How well do first-principles methods describe Rb2NaRhF6 (Fm-3m)?

Volume. Calculations give 16.09 Å³/atom with PET-OMat-S (machine-learned potential), 15.61 Å³/atom with HSE, 15.18 Å³/atom with r²SCAN, 14.09 Å³/atom with LDA, 15.11 Å³/atom with B1WC, 15.48 Å³/atom with rev-vdW-DF2, 14.93 Å³/atom with PET-MAD-S 1.6+D3(BJ) (machine-learned potential), 16.19 Å³/atom with GGA-PBE, 14.84 Å³/atom with r²SCAN+rVV10, 15.34 Å³/atom with vdW-DF-cx, 15.2 Å³/atom with GGA-PBEsol, 16.36 Å³/atom with MACE-MPA-0 (machine-learned potential), 15.69 Å³/atom with MS1 and 14.94 Å³/atom with r²SCAN+D3(BJ). In the lab it is 15.31 Å³/atom (diffraction).

Lattice constant a. Calculations give 8.547 Å with HSE, 8.46 Å with r²SCAN and 8.467 Å with GGA-PBEsol. Experiment gives 8.492 Å (elpasolite, powder).

Density. Calculations give 4.5 g/cm³ with r²SCAN, 4.6 g/cm³ with r²SCAN+rVV10, 4.21 g/cm³ with GGA-PBE, 4.496 g/cm³ with GGA-PBEsol and 4.37 g/cm³ with HSE. Experiment gives 4.42 g/cm³ (elpasolite, powder).